DFT results

| formula | symmetry | system | functional | electron affinity (EA) [eV] | experimental value |
|---|---|---|---|---|---|
| (11-20) rhombohedral strontium titanate surface | R-3c | terminated by 2 O, with O beneath, from the bulk band edges | r2SCAN meta-GGA | 4.12 | SrTiO3 (perovskite, Pm-3m): electron affinity = 4.1 eV (single crystal) |